Calculated properties

* La2ZnTi3O10 (I-4m2), +1% biaxial strain in the (001) plane: PBE lattice parameter a 3.879 Å, c-axis length 27.01 Å, ρ 5.285 g/cm3, ⟨d_NN⟩ 1.995 Å, shortest La nearest-neighbour distance 2.506 Å, longest center-to-vertex distance in the La coordination polyhedron 2.923 Å
* ZrNiSi2 (Pmn2_1), -0.5% biaxial strain in the (010) plane: PBEsol average volume per atom 14.0 Å3/atom
* AuAlZr2O6 (Pmm2): PBEsol (remark: doubtful) direction-averaged hole mass m_h (harmonic mean) 0.739 m_0
* KScO2 (R-3m), +3% uniaxial strain along [1-100], other dimensions held: PET-MAD-S 1.6 (machine-learned potential) E(ε) − E(0) 8.208 meV per atom, σ (uniaxial, tension positive) 6.186 GPa
* IrCo2 (C2/m): LDA N(E) within ~0.2 eV of E_F 1.523 states/eV per atom, spin polarization around the Fermi energy -15.47 %, max. atomic spin moment m_s 1.506 μB
* Li2CaSi (P4/mmm), P4/mmm order with 33% unlike pairs: PBEsol theoretical band gap 0.00 eV
* Co3Cu3Sb2 (P-4m2): BLYP magnetic moment per atom 0.30 Bohr magnetons per atom
* IrV3O8 (C2/m): BLYP theoretical band gap 0.00 eV
* ordered Ge0.25Si0.75O2 (Cmmm): PBEsol lowest ω_opt(Γ) (< 0 if imaginary) 200.4 cm-1, average electronic part of the relative permittivity 3.670
* Cd2Zn3S3Se2 (R3m): PET-OMAD-S (machine-learned potential) ΔH_f -0.68 eV atom⁻¹
* ZrSi2O6 (C222), at 2 GPa: r²SCAN average volume per atom 16.7 Å3/atom
* In4As3Sb (Amm2): PBEsol average volume per atom 29.8 Å3/atom
* ordered Mg0.5Zn0.5Se (P3m1): PET-OMat-S+D3(BJ) (machine-learned potential) average volume per atom 24.3 Å3/atom
* NaBiOTe (P4/nmm): PBEsol ΔH_f -0.79 eV atom⁻¹
* Janus SnSSe: PBE+D3(BJ) theoretical minimum vertical band gap 1.233 eV
* B2NP (P-6m2): GFN1-xTB (tight binding) (remark: doubtful: it relaxed to a cell whose proportions differ from the given one's by over 8%; without LO-TO splitting) highest-frequency Γ mode without LO–TO splitting 1363 cm-1
* c-boron nitride, -1.5% uniaxial strain along [111]: PBE+D4 average volume per atom 5.8 Å3/atom; vs observed: unstrained BN (F-43m): volume = 5.91 Å³/atom (diffraction)
* MnRuAs (P-62m), -3% biaxial strain in the (0001) plane: MACE-MPA-0 (machine-learned potential) E(ε) − E(0) 20.61 meV per atom, mean biaxial stress (tension positive) -7.865 GPa
* FeSi-type OsSi (P213), -1% biaxial strain in the (111) plane: MACE-MPA-0 (machine-learned potential) average volume per atom 13.2 Å3/atom; vs observed: unstrained OsSi (P213): volume = 13.22 Å³/atom (diffraction)
* WSeTe (P3m1): LDA average electron speed at the Fermi level 3.474 10⁵ m/s
* vanadium disulfide, 2D slab: WC lowest ω_opt(Γ) (< 0 if imaginary) 202.1 cm-1
* ordered Si0.5Ge0.5 (Imm2), -2% biaxial strain in the (001) plane: SevenNet-0 (machine-learned potential) (remark: without LO-TO splitting) highest-frequency Γ mode without LO–TO splitting 398 cm-1; vs observed: Si0.5Ge0.5 (diamond-type random alloy, Fd-3m): highest zone-centre phonon = 490 cm⁻¹ (film, 300 K, Raman scattering)
* SrCaMn2Bi4 (P4mm): LDA (remark: not the ground state) magnetic moment per atom 0.81 Bohr magnetons per atom
* Bi3Sb5 (R3m), +1.5% biaxial strain in the (0001) plane: MACE-MPA-0+D3(BJ) (machine-learned potential) average volume per atom 32.0 Å3/atom
* CdZn3Se4 (Pm): PBEsol average distance from the Se site to its 4 nearest neighbors 2.490 Å
* tetragonal BaFe2As2 (I4/mmm), +0.8% uniaxial strain along [001]: PBEsol average volume per atom 18.9 Å3/atom; vs observed: unstrained BaFe2As2 (I4/mmm): volume = 20.43 Å³/atom (293 K, diffraction)
* HfTiVN3 (I4mm), +2.4% biaxial strain in the (001) plane: PBEsol lattice parameter a 3.105 Å, c-axis length 12.78 Å, ρ 8.608 g/cm3, ⟨d_NN⟩ 2.050 Å, shortest Ti nearest-neighbour distance 1.982 Å, longest center-to-vertex distance in the Ti coordination polyhedron 2.255 Å
* Ge2As2Te5 (P-3m1), P-3m1 order with 0% unlike pairs: vdW-DF (remark: doubtful: it includes the strain energy of another functional's geometry) ΔH_f 0.08 eV atom⁻¹
* CsCd4P3 (R-3m): PBEsol lowest ω_opt(Γ) (< 0 if imaginary) 37.13 cm-1
* Gd5Pb3Sn (P6_3/mcm): PBE+U lattice parameter a 9.590 Å, c-axis length 6.677 Å
* Li2InBi (Fm-3m), at 2 GPa: PET-OMat-S (machine-learned potential) average volume per atom 21.1 Å3/atom
* ordered AlP0.25As0.75 (Amm2), +5.4% shear strain between [001] and [010]: GFN1-xTB (tight binding) lowest ω_opt(Γ) (< 0 if imaginary) 45.47 cm-1